First-principles data

Sr3Eu2Rh14B10 in Fmmm / PBE+U / unit cell dimension a 5.629 Å / b 9.936 Å / unit-cell parameter c 28.92 Å
3R-MoSSe in R3m / optB88-vdW / theoretical energy band gap 0.8 eV [observed: MoSSe (P3m1): optical gap = 1.68 eV (film, 1 layer, photoluminescence)]
NiRuGe4 in R-3m / PBE / density of states within about 0.2 eV of the Fermi energy 0.474 states/eV per atom
Cu2SeTe in P-6m2, +1.6% strain along [0001], no Poisson relaxation / r2SCAN / density of states within about 0.2 eV of the Fermi energy 0.591 states/eV per atom / Fermi velocity averaged over the Fermi surface 6.133 10⁵ m/s / energy relative to the unstrained structure 1.492 meV per atom / uniaxial stress (+ tensile, − compressive) 1.476 GPa
GaInNAs in R3m / r2SCAN+D3(BJ) (remark: doubtful: it includes the strain energy of another functional's geometry) / E_f 0.2 eV atom⁻¹
HZO in P-4m2, biaxially strained by +2% in the (001) plane / PET-OMat-S (machine-learned potential) / energy relative to the unstrained structure 15.13 meV per atom / average in-plane stress (σxx + σyy)/2 (tensile > 0) 10.25 GPa
Al8TaTi3 in Imm2 / PET-OMat-S (machine-learned potential) / G_Hill 73.57 GPa / VRH Young's modulus 180.9 GPa / Poisson's ratio (Voigt–Reuss–Hill average) 0.229 / isotropic aggregate VP 6.693 km/s / S-wave velocity of the polycrystalline material 3.966 km/s / θD from elastic constants 519.1 K
HgZn2SeTe2 in P3m1 / r2SCAN (remark: doubtful: the gap is so narrow that the bands may be inverted) / hole conductivity effective mass (directional harmonic mean) 0.130 m_e
Al2In3As5 in R3m, biaxially strained by +2% in the (0001) plane / r2SCAN / unit cell dimension a 4.278 Å / unit-cell parameter c 50.98 Å / crystal density 4.766 g cm⁻³ / mean nearest-neighbour distance 2.556 Å / shortest As–X distance (X in the first shell) 2.449 Å / d_max from As to its first coordination shell 2.655 Å
Sb2STe2, isolated sheet, +0.75% equibiaxial in-plane strain / PBE+D3 (remark: doubtful) / ionization energy 6.3 eV
D022 tantalum trialuminide / PBE / density of states within about 0.2 eV of the Fermi energy 0.155 states/eV per atom / Fermi velocity averaged over the Fermi surface 3.435 10⁵ m/s
ilmenite-type MnSnO3 in R-3 / PBE+U / V/N 13 Å³/atom [observed: volume = 12.02 Å³/atom (diffraction)]
SnIn5 in C2/m / PBE / V/N 28 Å³/atom
SrTiO3 in Imma, -2.4% biaxial strain in the (001) plane, other dimensions held / rigid-ion Morse (force field) (remark: doubtful) / energy relative to the unstrained structure 19.16 meV per atom / average in-plane stress (σxx + σyy)/2 (tensile > 0) -11.25 GPa
SnTiS4 in P-3m1 / TASK / theoretical energy band gap 0.8 eV
Al2CuIr in P4/mmm / SevenNet-0 (machine-learned potential) / second-order elastic constant C44 39.83 GPa / Poisson's ratio (Voigt–Reuss–Hill average) 0.446 / isotropic aggregate VP 4.755 km/s / S-wave velocity of the polycrystalline material 1.483 km/s / θD from elastic constants 210.0 K
LiAgCl2 in R-3m, +0.8% uniaxial strain along [1-100] / optB88-vdW / lowest zone-center optical phonon frequency (negative if imaginary) 80.33 cm⁻¹
Ag3Co in P-6m2, biaxially strained by +1% in the (0001) plane / EAM (force field) / energy relative to the unstrained structure 2.091 meV per atom / average in-plane stress (σxx + σyy)/2 (tensile > 0) 2.079 GPa
CoFe6Mn in I4/mmm / LDA / total magnetic moment per atom 2.0 μB per atom
SnZn2GeO6 in R3 / PBE / lowest zone-center optical phonon frequency (negative if imaginary) 106.8 cm⁻¹
PtLa2Si6 in Amm2, biaxially strained by -0.8% in the (001) plane / PBEsol / d_max from La to its first coordination shell 3.361 Å / perpendicular strain ε⊥ along the (001) normal 0.500 %
silicon dioxide in C2 / SevenNet-0 (machine-learned potential) / V/N 18 Å³/atom [observed: SiO2 (P3121): volume = 12.62 Å³/atom (diffraction)]
γ-molybdenum monocarbide, under 9 GPa / PBE / unit cell dimension a 2.891 Å / unit-cell parameter c 2.809 Å / crystal density 8.820 g cm⁻³ / mean nearest-neighbour distance 2.181 Å / shortest Mo–X distance (X in the first shell) 2.181 Å / d_max from Mo to its first coordination shell 2.181 Å [observed: MoC (WC type, P-6m2) at ambient pressure: a = 2.898, c = 2.809 Å (298 K), density = 8.774 g/cm³ (298 K, theoretical, from lattice constants)]
NbTaSiGe in Pmm2 / PET-OMAD-S (machine-learned potential) / bulk modulus B 167 GPa
Ag2TiZn in Fm-3m / PET-OMAD-S (machine-learned potential) / lowest zone-center optical phonon frequency (negative if imaginary) 118.2 cm⁻¹
NASICON-type Sn2RbP3O12, +1.6% strain along [0001], no Poisson relaxation / r2SCAN / CBM effective mass 0.50 m_e
NbTiGe2Si2 in F222 / PBEsol / E_f -0.6 eV atom⁻¹
face-centered cubic copper / PBEsol / V/N 11 Å³/atom [observed: volume = 11.83 Å³/atom (diffraction)]
AlInZn3O6 in R3m, biaxially strained by +1% in the (0001) plane / HSEsol / theoretical energy band gap 3.0 eV
V2NiMnO7 in C2 / HSE06 (remark: not the ground state) / theoretical energy band gap 1.6 eV
ZnHgCdS3 in P3m1 / PBE / E_f -0.5 eV atom⁻¹
InSbSe2Te in R3m / PBE+D3(BJ) / crystal density 6.326 g cm⁻³ / mean nearest-neighbour distance 2.822 Å / unit cell dimension a 4.111 Å / unit-cell parameter c 28.09 Å / ⟨dNN⟩ (In site, 6-fold coordination) 2.900 Å